First-principles data

Sr$_{2}$NbTiO$_{6}$ in P4/mmm, at 12 GPa | PET-OMat-S (machine-learned potential) | volume per atom 12.2 Å3/atom
ZrPtSe$_{4}$ in P$\bar{3}$m1 | GFN1-xTB (tight binding) (remark: doubtful: it relaxed to a cell whose proportions differ from the given one's by over 8%) | volume per atom 21.1 Å3/atom
InAl$_{2}$P$_{3}$ in P3m1, +2% uniaxial strain along [1-100] | MACE-MPA-0 (machine-learned potential) | volume per atom 22.7 Å3/atom
ordered Mg$_{0.5}$Cd$_{0.5}$Te in I$\bar{4}$2d | revPBE+D3(BJ) | volume per atom 33.0 Å3/atom
ordered Ga$_{0.2}$Al$_{0.8}$P in Imm2, -0.5% uniaxial strain along [010] | DFT (r2SCAN) | volume per atom 20.5 Å3/atom
SiC$_{7}$ in P$\bar{4}$3m, +2.4% biaxial strain in the (001) plane | PET-OMat-S (machine-learned potential) | volume per atom 7.2 Å3/atom
Pb$_{2}$ZrTiO$_{6}$ in I4mm, +1% biaxial strain in the (100) plane | DFT-PBEsol | volume per atom 13.5 Å3/atom
Ba$_{2}$TiTaO$_{6}$ in P4/mmm, -0.75% biaxial strain in the (001) plane | vdW-DF-cx | volume per atom 13.1 Å3/atom
ordered W$_{0.125}$Mo$_{0.875}$N in P$\bar{6}$m2, -2% uniaxial strain along [1-100] | MACE-MPA-0 (machine-learned potential) | volume per atom 9.8 Å3/atom
GaAl$_{2}$P$_{3}$ in Imm2 | PET-OMat-S (machine-learned potential) | volume per atom 20.9 Å3/atom
VWN2 in Pmm2, +2.4% biaxial strain in the (001) plane | DFT-PBEsol | volume per atom 9.6 Å3/atom
Ca$_{5}$As$_{3}$H in P6$_{3}$/mcm, -1% biaxial strain in the (0001) plane | MACE-MPA-0+D3(BJ) (machine-learned potential) | volume per atom 22.1 Å3/atom
rock salt CaS in Fm$\bar{3}$m, +2% uniaxial strain along [001] | DFT-PBE | volume per atom 23.7 Å3/atom [measured: unstrained CaS (Fm-3m): volume 23.03 Å³/atom (diffraction)]
KCo$_{2}$Zn$_{9}$ in P6/mmm, at 3 GPa | DFT (r2SCAN) (remark: doubtful: the cell's symmetry or starting geometry may have kept it from a lower structure) | volume per atom 16.4 Å3/atom
zinc-blende GaP in F-43m | GFN1-xTB (tight binding) | volume per atom 22.5 Å3/atom [measured: volume 20.24 Å³/atom (diffraction)]
eskolaite (Cr$_{2}$O$_{3}$) | DFT-PBEsol | volume per atom 9.3 Å3/atom [measured: volume 9.64 Å³/atom (diffraction)]
Ni3Cu3Sn2 in R3m | DFT-PBE | volume per atom 13.8 Å3/atom
K4Cd2CS2 in P4/mmm, at 1.5 GPa | revPBE | volume per atom 27.4 Å3/atom
IrAgCuIn in Pmmm, -0.75% biaxial strain in the (001) plane | vdW-DF-C09 | volume per atom 15.5 Å3/atom
Cd4SSeTe2 in R3m | Stillinger-Weber (force field) | volume per atom 29.9 Å3/atom
Ti$_{3}$Al in P6$_{3}$/mmc, -1.5% biaxial strain in the (0001) plane | MACE-MPA-0 (machine-learned potential) | volume per atom 16.3 Å3/atom [measured: unstrained Ti3Al (P63/mmc): volume 16.72 Å³/atom (300 K, diffraction)]
ordered Sc$_{0.5}$Ga$_{0.5}$N in R$\bar{3}$m | DFT-PBEsol | volume per atom 10.3 Å3/atom
Mn$_{2}$As in P4/nmm | MACE-MPA-0 (machine-learned potential) | volume per atom 13.9 Å3/atom [measured: volume 14.86 Å³/atom (diffraction)]
GaBi in R$\bar{3}$m | DFT (r2SCAN) | volume per atom 26.4 Å3/atom